r²SCAN run on Zr2GeN in P63/mmc finished: atomic volume = 15.9 Å³ per atom
r²SCAN run on GaNiFe₂ inverse Heusler alloy finished: atomic volume = 11.7 Å³ per atom; vs observed: GaNiFe2 (Fm-3m): volume = 12.07 Å³/atom (diffraction)